1. Sr2RuGa (R3m), at 3 GPa: OFR2 volume 29.1 Å³ per atom
2. KYO2 (P63/mmc): r2SCAN+D3(BJ)-ATM calculated band gap 4.69 eV
3. InGa2AlSb4 (Amm2), -1% biaxial strain in the (100) plane: MACE-MPA-0 (machine-learned potential) lowest optical phonon at the zone centre (negative if imaginary) 41.11 cm⁻¹
4. Ta3MoRu4Au4 (Imm2): MACE-MPA-0 (machine-learned potential) energy of formation -0.07 eV per atom
5. Ta2MoSe4Te2 (P3m1), -2.4% uniaxial strain along [11-20]: rVV10 volume 24.4 Å³ per atom
6. F₃Li₃MoO₃ (R3, No. 146), pressure: 1.5 GPa: GGA-PBEsol calculated band gap 4.07 eV
7. Ba2AlTaO6 (Fm-3m), at 15 GPa: vdW-DF-cx volume 11.8 Å³ per atom
8. Ga5P2Sb3 (I-4m2), on the lattice of Al5P2Sb3: HSE calculated band gap 0.77 eV [measured: GaP0.40Sb0.60 (alloy, zinc blende, F-43m): band gap 1.04 eV (film, 300 K, spectroscopic ellipsometry)]
9. KAg2 (Imma): HSE volume 28.2 Å³ per atom
10. RuRh₂Ag intermetallic (P4/mmm, No. 123): mBEEF calculated band gap 0.00 eV
11. Ba₂Bi₂O₂Te₃ (C2/m, No. 12), in the Ba₂Bi₂O₂Se₃ lattice: r²SCAN static permittivity 25.3
12. AsSSi (P1̄, No. 2), under uniaxial strain of +2.4% in the [100] direction: r2SCAN+D3(BJ) lowest optical phonon at the zone centre (negative if imaginary) 112.3 cm⁻¹